Computed values

Calculations on double perovskite strontium yttrium niobate with HSE06 yield a calculated electronic band gap of 4.89 eV. Experiment gives it a band gap of 3.9 eV (powder, diffuse reflectance).

Calculations on BaSnO2 [C2/c] with r2SCAN yield an atomic volume of 19.2 Å^3/atom.

With DD-r2SCANH with spin-orbit coupling, we obtain for Tl<sub>4</sub>BSe<sub>2</sub>SCl [Cm, no. 8] an excess of the smallest direct bandgap over the fundamental bandgap at the DD-r2SCANH level of 0.29 eV.

With r2SCAN, we obtain for KCa<sub>3</sub>(CO<sub>3</sub>)<sub>2</sub>F<sub>3</sub> [P321, no. 150] a heat of formation of -2.75 eV atom⁻¹.

With HSE06, we obtain for Cd<sub>2</sub>SeS [Pmc2<sub>1</sub>, no. 26] an atomic volume of 27.2 Å^3/atom.

Calculations on Zn<sub>2</sub>B<sub>2</sub>O<sub>5</sub> [P-1, no. 2] with r2SCAN yield a largest principal effective mass of holes of 12.53 m₀, an energy separation between the highest and second-highest valence bands at the VBM k-point of 0.27 eV, a minimum CB to CB+1 separation ΔE<sub>min</sub> around the CBM of 1.90 eV, a minimum splitting between the top two valence bands near the VBM of 0.00 eV, an energy of the lowest opposite-spin conduction state above the conduction band minimum of 0.00 eV and a magnitude of the exchange splitting of the valence band edge of 0.00 eV.

With vdW-DF3-opt2, we obtain for GaSCl [Pmn21] a D<sub>calc</sub> of 3.24 g/cc.

Calculations on Mg<sub>4</sub>Al<sub>4</sub>Si<sub>3</sub> [Immm, no. 71] with r2SCAN yield an atomic volume of 18.1 Å^3/atom.

With r2SCAN, we obtain for Sc2B2S [P-6m2] an electrical resistivity due to phonon scattering at room temperature in the direction of highest conductivity, calculated with r²SCAN of 14.54 micro-ohm cm, a resistivity anisotropy ρ<sub>max</sub>/ρ<sub>min</sub> (r2SCAN) of 1.83, a phonon-limited resistivity at 77 K from the Ziman formula (r2SCAN) of 0.67 micro-ohm cm, a temperature coefficient of resistivity (TCR) due to electron-phonon scattering at room temperature of 0.49 % per K, a τ<sub>Drude</sub> (300 K, r2SCAN) of 15.4 fs and an intraband plasma energy at the r2SCAN level of 4.30 eV.

With r2SCAN, we obtain for Rb<sub>4</sub>ZnO<sub>3</sub> [P6<sub>3</sub>/mmc, no. 194] a D<sub>calc</sub> of 3.48 g/cc, a decomposition energy (negative if stable) of 162 meV/atom and a cohesive energy of the solid of 2.79 eV atom⁻¹.

Calculations on Na<sub>5</sub>Pt<sub>6</sub>Ge<sub>6</sub> [Im-3m, no. 229] with r2SCAN yield an atomic volume of 18.9 Å^3/atom.

Calculations on SrAl4O7 [C2/c] with r2SCAN yield a calculated smallest valence-to-conduction band separation at the same k-point of 4.48 eV. Experimentally, SrAl4O7 (C2/c) has an optical gap of 5.11 eV (powder, doped with 15% Dy3+, combustion synthesis, UV absorption).

With r2SCAN, we obtain for TiNbB<sub>4</sub> [P6/mmm, no. 191] an electrical resistivity due to phonon scattering at room temperature in the direction of highest conductivity, calculated with r²SCAN of 5.79 micro-ohm cm, a resistivity anisotropy ρ<sub>max</sub>/ρ<sub>min</sub> (r2SCAN) of 1.06, a phonon-limited resistivity at 77 K from the Ziman formula (r2SCAN) of 0.28 micro-ohm cm, a temperature coefficient of resistivity (TCR) due to electron-phonon scattering at room temperature of 0.504 % per K, a τ<sub>Drude</sub> (300 K, r2SCAN) of 18.0 fs and an intraband plasma energy at the r2SCAN level of 6.79 eV.

With r2SCAN, we obtain for SrPtAs [I4<sub>1</sub>md, no. 109] a fraction of incident solar radiation absorbed by a flat surface of 54 %, a localised surface plasmon Q factor (−ε<sub>1</sub>/ε<sub>2</sub>) for 633 nm light of 0.01, a R(633 nm) of 44 % and a luminous transmittance in daylight (10 nm film) of 40 %.

Calculations on TaNbC<sub>2</sub> [R-3m, no. 166] with anisotropic Eliashberg theory in r2SCAN yield a superconducting transition temperature from anisotropic Eliashberg theory with the r2SCAN functional of 12.9 K.

With r2SCAN+rVV10, we obtain for RbTlI<sub>2</sub> [P4/mmm, no. 123] an atomic volume of 39.1 Å^3/atom.

Calculations on Li<sub>2</sub>SnGeS<sub>4</sub> [Cm, no. 8] with r2SCAN+rVV10 yield an atomic volume of 21.1 Å^3/atom.

With Boltzmann equation in PET-OMat, on a structure that the potential relaxed and DFT didn't, we obtain for Sr2UO4S [R-3m] (temperature: 300) a mean LTC at room temperature (phonon Boltzmann equation, machine-learned force field) of 2.87 W/mK, a κ<sub>L</sub> along the highest-κ<sub>L</sub> direction (BTE, MLIP, 300 K) of 2.95 W/mK, a smallest principal value of the MLIP-based BTE lattice thermal conductivity tensor at room temperature of 2.71 W/mK, a κ<sub>L</sub>,max/κ<sub>L</sub>,min at room temperature (MLIP, BTE) of 1.09, a κ<sub>L</sub>,avg (300 K, isotopically pure, BTE, MLIP) of 2.88 W/mK and a MLIP-BTE average phonon linewidth normalized by frequency at room temperature of 3.6 %.

Calculations on NaBO<sub>2</sub> (sodium metaborate) [P2<sub>1</sub>, no. 4] with the learned potential PET-MAD, at its own relaxed structure and not DFT's yield a volume V after geometry optimisation with a machine-learned force field of 12.68 Å^3/atom, a MLIP formation energy (MLIP-relaxed structures) of -2.402 eV atom⁻¹ and a MLIP energy above competing phases (MLIP-relaxed structures) of 42 meV/atom. Measurements on NaBO2 (R-3c) find a volume of 11.08 Å³/atom (diffraction) and a formation enthalpy of -977 kJ/mol (298 K).

With r2SCAN, we obtain for MgPtGe [Pnma, no. 62] (spin polarisation off) a heat of formation of -0.65 eV atom⁻¹.

With r2SCAN, we obtain for YScS2 [R-3m] a r2SCAN resistivity of a square wire of width 8 nm at room temperature of 43.1 micro-ohm cm.

With the Bethe-Salpeter equation (on r2SCAN's bands), we obtain for HgZnBO<sub>3</sub> [Cm, no. 8] a Bethe-Salpeter binding energy E<sub>b</sub> of the first singlet exciton of 0.603 eV, a splitting between the lowest singlet and the lowest bright exciton of 0.000 meV, a total oscillator strength f<sub>tot</sub> of the first bright exciton of 2.42 per nm³, a lowest bright exciton oscillator strength for optimally polarised light of 3.6 per nm³ and a ΔE<sub>ST</sub> of 292.9 meV.

Calculations on LiPt<sub>2</sub>Zn [P-6m2, no. 187] with r2SCAN yield a D<sub>calc</sub> of 13.53 g/cc, a decomposition energy (negative if stable) of 144 meV/atom, a cohesive energy of the solid of 4.10 eV atom⁻¹ and a density of states at the Fermi level of 0.46 per eV per atom.

Calculations on SrAuSb [P-6m2, no. 187] with PBEsol yield an Allen–Dynes logarithmic average frequency of 8.2 meV and an electron–phonon coupling constant times mean square phonon energy of 26 meV².